We ran r2SCAN on InZr$_{4}$N (P2/m) and found that its volume-specific absorption cross-section σ$_{abs}$/V of a small sphere in H₂O (400–700 nm) is 15 μm²/μm³ and its volume-specific absorption cross-section σ$_{abs}$/V of a small sphere in H₂O (700–1350 nm) is 5.2 μm²/μm³.
When AlInMgTe$_{4}$ (I$\bar{4}$) is calculated with r2SCAN+rVV10, the electron band mass is 0.47 m_e.
When PtPdNbTa (P4mm) is calculated with r2SCAN, the imaginary part of the dielectric constant due to interband transitions at 0.5 eV is 28, the imaginary part of the dielectric constant due to interband transitions at 0.75 eV is 31, the imaginary part of the dielectric constant due to interband transitions at 1 eV is 41, the imaginary part of the dielectric constant due to interband transitions at 1.25 eV is 35, the imaginary part of the dielectric constant due to interband transitions at 1.5 eV is 29 and the imaginary part of the dielectric constant due to interband transitions at 2 eV is 23.
When GaRa$_{2}$HP$_{4}$O$_{14}$ (P$\bar{1}$) is calculated with r2SCAN, the nearest-neighbour H–O distance is 1.20 Å, the nearest-neighbour P–O distance is 1.50 Å, the nearest-neighbour Ga–O distance is 1.96 Å and the nearest-neighbour Ra–O distance is 2.76 Å.
We ran r2SCAN+rVV10 on C$_{7}$H$_{7}$Cl$_{2}$N (P2$_{1}$/c) and found that its hole mass along the b-axis is 2.1 m_e, its hole eff. mass (2° from c) is 12 m_e and its hole effective mass m$_{h}$* at 2° from the (100) normal is 32 m_e.
When NiSmP (P6$_{3}$/mmc) is calculated with r2SCAN, the imaginary part of the dielectric constant due to interband transitions at 0.5 eV is 19, the imaginary part of the dielectric constant due to interband transitions at 0.75 eV is 21, the imaginary part of the dielectric constant due to interband transitions at 1 eV is 19, the imaginary part of the dielectric constant due to interband transitions at 1.25 eV is 18, the imaginary part of the dielectric constant due to interband transitions at 1.5 eV is 18 and the imaginary part of the dielectric constant due to interband transitions at 2 eV is 11.
When CrCm$_{6}$Si$_{2}$S$_{14}$ (P3) is calculated with r2SCAN, the abs(m$_{spin}$) on Cr (SOC) is 3.27 Bohr magnetons and the size of the spin moment μ$_{S}$ per curium atom with spin-orbit interaction included is 6.52 Bohr magnetons.
When CoPbF$_{4}$ (I4$_{1}$/a) is calculated with r2SCAN+U, the ab-plane effective electron mass is 1.5 m_e and the m$_{e}$* along c is 13 m_e.
We ran r2SCAN+rVV10 on InCa$_{2}$Cl$_{5}$ (Cmcm) and found that its avg. Bader charge (Ca) is 1.60 e, its avg. Bader charge (In) is 0.81 e and its avg. Bader charge (Cl) is -0.80 e.
We ran r2SCAN on Be$_{2}$ZnTe$_{3}$ (Cc) and found that its G-modulus is 35.5 GPa, its tensile modulus is 87.9 GPa, its Poisson's ratio ν is 0.24, its mass density is 5.27 g/cm3, its bulk modulus is 55.7 GPa and its universal anisotropy index A^U is 0.41.
When Ir$_{4}$Y$_{5}$Si$_{10}$ (P4/mbm) is calculated with r2SCAN, the nearest-neighbour Ir–Si distance is 2.38 Å, the Si–Si nearest-neighbor distance is 2.38 Å and the nearest-neighbour Y–Si distance is 2.88 Å.
When InPt$_{5}$Mn$_{2}$ (Pbam) is calculated with r2SCAN, the average QTAIM atomic volume of Mn is 10.2 Å³, the average QTAIM atomic volume of Pt is 18.2 Å³ and the average QTAIM atomic volume of In is 13.8 Å³.
When CdCa$_{3}$Cl$_{8}$ (R$\bar{3}$m) is calculated with HSE06, the calculated minimum direct energy gap is 5.21 eV and the calculated energy gap including spin-orbit interaction is 5.20 eV.
When Ti2BiSb (Pbcm) is calculated with r2SCAN, the V$_{zz}$ at the Bi nucleus is 10.3 ×10²¹ V/m², the electric field gradient asymmetry η at the bismuth nucleus is 0.69, the Bi quadrupolar coupling constant C$_{Q}$ (absolute value) is 105 MHz, the highest Bi NQR frequency is 16.8 MHz, the V$_{zz}$ at the Sb nucleus is -2.09 ×10²¹ V/m² and the electric field gradient asymmetry η at the antimony nucleus is 0.93.
When Bi$_{4}$Zn$_{2}$Ca$_{3}$ (C2/m) is calculated with r2SCAN+rVV10, the volume-specific absorption cross-section σ$_{abs}$/V of a small sphere in H₂O (400–700 nm) is 7.9 μm²/μm³ and the volume-specific absorption cross-section σ$_{abs}$/V of a small sphere in H₂O (700–1350 nm) is 3.5 μm²/μm³.
We ran r2SCAN on Al$_{2}$CoTi$_{3}$C (Fd$\bar{3}$m) and found that its imaginary part of the dielectric constant due to interband transitions at 0.5 eV is 74, its imaginary part of the dielectric constant due to interband transitions at 0.75 eV is 44, its imaginary part of the dielectric constant due to interband transitions at 1 eV is 31, its imaginary part of the dielectric constant due to interband transitions at 1.25 eV is 26, its imaginary part of the dielectric constant due to interband transitions at 1.5 eV is 25 and its imaginary part of the dielectric constant due to interband transitions at 2 eV is 18.
When Ti3WC4 (R-3m) is calculated with r2SCAN, the DOS(E$_{F}$) is 0.23 per eV per atom.
When Ga$_{4}$Cu$_{4}$La$_{3}$ (Immm) is calculated with r2SCAN, the energy width ΔE of the hyperbolic window is 0.00 eV and the average interband ε₂ between 800 and 2500 nm is 37.
We ran r2SCAN on RhFeYGe$_{2}$ (I$\bar{4}$m2) and found that its net magnetic moment μ is 0.00 μB per atom.
We ran r2SCAN+U on K2Cu3As4O12 (C2/m) and found that its calculated minimum direct energy gap is 2.18 eV.
When Al2SbSe4 (P4/nnc) is calculated with HSE06, the calculated electronic band gap is 2.70 eV.
When Pt$_{2}$Li$_{3}$As (I4$_{1}$/amd) is calculated with HSE06, the calculated electronic band gap is 0.00 eV.
We ran r2SCAN+rVV10 shifted to the HSE06 gap on RbKPdSe2 (Imm2) and found that its refractive index along the a axis at 589 nm is 3.24, its refractive index n$_{b}$ at 589 nm is 2.71 and its n$_{c}$(589 nm) is 2.07.
We ran r2SCAN+rVV10 shifted to the HSE06 gap on K$_{2}$Mn$_{2}$C$_{12}$O$_{12}$·2H$_{2}$O (P2$_{1}$/c) and found that its long-wavelength refractive index is 1.75, its electronic part of the relative permittivity (ε$_{el}$) is 3.07, its refractive index at 589 nm is 1.79, its Δn(λ → ∞) is 0.066, its optical anisotropy Δn (589 nm) is 0.074 and its V-number is 23.
When RuBaPF (P4/nmm) is calculated with r2SCAN, the bulk modulus B is 89 GPa.
When Li2HgZrF8 (I-4) is calculated with r2SCAN, the energy above the hull (EAH) is 0.0 meV per atom, the cohesion energy is 4.54 eV/atom, the mass density is 5.42 g/cm3 and the formation energy with SOC is -3.173 eV/atom.
When ZnN$_{2}$O$_{6}$ (R3) is calculated with r2SCAN+rVV10, the stiffness coefficient c$_{15}$ is 2.3 GPa.
When CuBa$_{2}$TlO$_{5}$ (Tl-1201) is calculated with r2SCAN, the atomic volume is 15.3 Å^3/atom. As measured, CuBa2TlO5 (P4/mmm) has a volume of 15.71 Å³/atom (diffraction).
We ran HSE06 on CeRbS$_{2}$Cl (P2$_{1}$/m) and found that its calculated minimum direct energy gap is 2.44 eV and its calculated energy gap including spin-orbit interaction is 2.17 eV.
We ran r2SCAN on GaCrNb$_{6}$ (Pm$\bar{3}$) and found that its μ$_{0M}$ is 0.077 T and its spin polarization at the Fermi level is -33 %.
We ran HSE06 on TiAlCa$_{2}$O$_{6}$ (P2$_{1}$/c) and found that its calculated bandgap E$_{g}$ for a single spin orientation is 5.37 eV.
We ran r2SCAN+rVV10 on TlInS2 (C2/c) and found that its atomic volume is 27.0 Å^3/atom. When TlInS2 (P63/mmc) is measured, the volume is 23.43 Å³/atom (diffraction).